According to rev-vdW-DF2, D022-TiGa<sub>3</sub> has a near-Fermi-level density of states (DOS, window half-width ≈ 0.2 eV) of 0.368 states/eV per atom and a ⟨v<sub>F</sub>⟩ of 5.456 10⁵ m/s.
When unstrained K (Im-3m) is measured, the plasma energy is 3.9 eV. According to LDA, potassium metal (K) (space group Im-3m) (+1% uniaxial strain along [110]) has a near-Fermi-level density of states (DOS, window half-width ≈ 0.2 eV) of 0.663 states/eV per atom, a ⟨v<sub>F</sub>⟩ of 8.676 10⁵ m/s, an orientationally averaged unscreened plasma frequency of 4.698 eV, a ⟨ρλ⟩ (orientational average) of 19.18 10⁻¹⁶ Ω m², an energy difference ΔE with respect to the unstrained lattice of 0.079 meV per atom and a stress along the uniaxial loading direction (positive for tension) of 0.062 GPa.
At the PBEsol level, Li<sub>5</sub>Zn<sub>2</sub> (space group R-3m) (on the lattice of Li5Sn2) shows a near-Fermi-level density of states (DOS, window half-width ≈ 0.2 eV) of 0.465 states/eV per atom.
At the LDA level, CoSn (space group Pm-3m) (on the lattice of CoGa) shows a near-Fermi-level density of states (DOS, window half-width ≈ 0.2 eV) of 0.656 states/eV per atom, a ⟨v<sub>F</sub>⟩ of 4.464 10⁵ m/s, a highest spin moment of any atom of 0.000 μ_B, an orientationally averaged unscreened plasma frequency of 6.223 eV and a ⟨ρλ⟩ (orientational average) of 6.814 10⁻¹⁶ Ω m².
At the PBEsol level, rock-salt ScN (space group Fm-3m) (-1.2% biaxial strain in the (001) plane) shows a near-Fermi-level density of states (DOS, window half-width ≈ 0.2 eV) of 0.031 states/eV per atom, an energy difference ΔE with respect to the unstrained lattice of 5.052 meV per atom and a direction-averaged in-plane stress σ<sub>ip</sub> (positive for tension) of -6.211 GPa.
At the PBE level, hexagonal vanadium diboride (+1.5% uniaxial strain along [11-20]) shows a near-Fermi-level density of states (DOS, window half-width ≈ 0.2 eV) of 0.395 states/eV per atom and a ⟨v<sub>F</sub>⟩ of 4.989 10⁵ m/s.
At the PBE level, TaW<sub>2</sub> (space group I4/mmm) shows a near-Fermi-level density of states (DOS, window half-width ≈ 0.2 eV) of 0.377 states/eV per atom and a ⟨v<sub>F</sub>⟩ of 8.279 10⁵ m/s.
At the PW91 level, SrCuP (space group P6<sub>3</sub>/mmc) shows a near-Fermi-level density of states (DOS, window half-width ≈ 0.2 eV) of 0.112 states/eV per atom.
According to r²SCAN, antiperovskite Ti<sub>3</sub>InC (space group Pm-3m) has a near-Fermi-level density of states (DOS, window half-width ≈ 0.2 eV) of 0.632 states/eV per atom.
At the LDA level, TiWRuIr (space group P4mm) (on the lattice of TiWRuCu) shows a near-Fermi-level density of states (DOS, window half-width ≈ 0.2 eV) of 1.058 states/eV per atom and a ⟨v<sub>F</sub>⟩ of 2.776 10⁵ m/s.
According to PBE+D3(BJ), LiAlGe (space group I4<sub>1</sub>md) has a near-Fermi-level density of states (DOS, window half-width ≈ 0.2 eV) of 0.346 states/eV per atom.
According to PBEsol, TiTaB<sub>2</sub> (space group P4/mmm) (on the lattice of TiTaC2) has a near-Fermi-level density of states (DOS, window half-width ≈ 0.2 eV) of 0.299 states/eV per atom, a ⟨v<sub>F</sub>⟩ of 7.597 10⁵ m/s, a polycrystalline shear modulus in the Voigt-Reuss-Hill approximation of 170.3 GPa, a Young's modulus (Voigt–Reuss–Hill average) of 436.3 GPa, an elastic stiffness c11 of 541.8 GPa and an elastic stiffness c12 of 325.1 GPa.
Experiment gives ZrN (Fm-3m) a plasma energy of 7.66 eV (film, 295 K, Drude-Lorentz fit to published optical spectra). According to PBE, rock-salt zirconium mononitride (space group Fm-3m) has a near-Fermi-level density of states (DOS, window half-width ≈ 0.2 eV) of 0.339 states/eV per atom, a ⟨v<sub>F</sub>⟩ of 10.06 10⁵ m/s, an orientationally averaged unscreened plasma frequency of 8.711 eV and a ⟨ρλ⟩ (orientational average) of 6.684 10⁻¹⁶ Ω m².
According to WC, Ti<sub>2</sub>AlC MAX phase (space group P6<sub>3</sub>/mmc) (-0.75% biaxial strain in the (0001) plane) has a near-Fermi-level density of states (DOS, window half-width ≈ 0.2 eV) of 0.351 states/eV per atom.
As measured, LaAlSi (I41md) has a plasma energy of 1.49 eV (single crystal, 295 K, infrared reflectivity). At the PBEsol level, LaAlSi (space group P-6m2) (remark: doubtful) shows a near-Fermi-level density of states (DOS, window half-width ≈ 0.2 eV) of 0.216 states/eV per atom and an ω<sub>p</sub> ∥ c of 1.769 eV.
According to r²SCAN, HfZrTi2N2 (space group Amm2) has a near-Fermi-level density of states (DOS, window half-width ≈ 0.2 eV) of 0.447 states/eV per atom, an orientationally averaged unscreened plasma frequency of 3.690 eV and a ⟨ρλ⟩ (orientational average) of 14.83 10⁻¹⁶ Ω m².